At the revPBE level, B20 PtAl (remark: doubtful: it includes the strain energy of another functional's geometry) shows an energy of formation of -1.03 eV/atom. In experiments on PtAl (P213), the formation enthalpy is -47.95 kcal/mol (298 K).

At the hybrid DFT (HSE06) level, an atomically thin sheet of SnSeTe (remark: doubtful: this k-mesh is coarse for a metal) shows a work function of 5.34 eV.

According to DFT (PBEsol), NbZr2O6 (space group #71) (P = 4 GPa) has a density of states within about 0.2 eV of the Fermi level of 0.607 states/eV per atom.

According to SevenNet-0 (machine-learned potential), Mg2Zn3O5 (space group #160) (-1% [0001] uniaxial strain) has a volume of 12.3 Å³/atom.

At the WC level, Pt3NiGeSi3 (space group #6) (P = 16 GPa) shows a calculated band gap of 0.00 eV.

At the DFT-LDA level, Na4SSe (space group #123) shows a mean electron mass of 0.24 m_e.

According to rigid-ion Morse (force field), Ba2CaTi3O9 (space group #123) has a volume of 12.4 Å³/atom.

According to HSE06@PBE, Al4TeSe2S (space group #156) has a calculated band gap of 1.22 eV.

According to DFT (PBEsol), KLiTa2O6 (space group #146) (biaxial ε_∥ = +0.75%, (0001) plane) has a lattice constant a of 5.583 Å, a lattice constant c of 13.86 Å, a density of 6.709 g/cm³, a mean distance to the nearest neighbour of 2.022 Å, a shortest distance from O to its first shell of neighbours of 1.916 Å and a longest distance from O to its first shell of neighbours of 2.103 Å.

According to hybrid DFT (HSE06), an atomically thin sheet of CdGeSe2 has a calculated band gap of 0.69 eV.

At the PET-MAD-S 1.6+D3(BJ) (machine-learned potential) level, Pt3S2Se4 (space group #12) (remark: doubtful: it relaxed to a cell whose proportions differ from the given one's by over 8%; without LO-TO splitting) shows a top optical phonon of 317 cm-1.

At the LAK level, Zn5S4Te (space group #119) (biaxial ε_∥ = +1.5%, (001) plane) shows a mean electron mass of 0.21 m_e.

At the PBE+D3(BJ) level, copper (space group #225) shows a volume of 11.4 Å³/atom. Experimentally, it has a volume of 11.81 Å³/atom (diffraction).

At the rev-vdW-DF2 level, ZrHf2S6 (space group P-3m1) shows a volume of 22.3 Å³/atom.

At the TPSS level, InTe (space group Pnnm) shows a volume of 31.5 Å³/atom. As measured, InTe (Fm-3m) has a volume of 29.22 Å³/atom (diffraction).

According to PBE0@PBE, Cd2SeS (space group #115) (-1% [100] uniaxial strain) has a calculated smallest direct gap of 2.325 eV.

At the DFT (r2SCAN) level, sodium ferrite (space group #166) (+0.8% [0001] uniaxial strain) shows a largest spin moment on one atom of 3.852 μB. Experiment gives unstrained NaFeO2 (β, Pna21) an ordered moment of 4.2 μB (for Fe, 290 K).

According to PET-OMAD-S (machine-learned potential), ZrCd2 (space group #139) (biaxial ε_∥ = +3%, (001) plane) has an energy relative to the unstrained cell of 7.936 meV/atom and a mean in-plane stress, positive in tension of 1.978 GPa.

At the DFT (PBE) level, Y3GaN4 (space group #156) shows a calculated smallest direct gap of 1.288 eV.

At the hybrid DFT (HSE06) level, ScNbO4 (space group P-4m2) (at 6 GPa) shows a calculated band gap of 3.29 eV. Experimentally, ScNbO4 (monoclinic wolframite-type, P2/c) at ambient pressure has a band gap of 4.8 eV (powder, UV-vis diffuse reflectance).

At the DFT (r2SCAN) level, Na3AgO (space group #221) (biaxial ε_∥ = -2.4%, (001) plane) (remark: doubtful: the result may have an error that comes from the set-up or the analysis; without LO-TO splitting) shows a top optical phonon of 438 cm-1.

According to PBE+U, Cu2ScAlO4 (space group #164) (remark: doubtful) has a hole mass (harmonic mean over directions) of 2.854 m_e.

According to optB86b-vdW, CdMn3Te4 (space group P-3m1) (at 1.5 GPa) has a largest spin moment on one atom of 3.951 μB.

According to DFT (PBE), Ga3AlN4 (space group Pm) (-3% biaxial strain in the (001) plane) has a volume of 11.0 Å³/atom.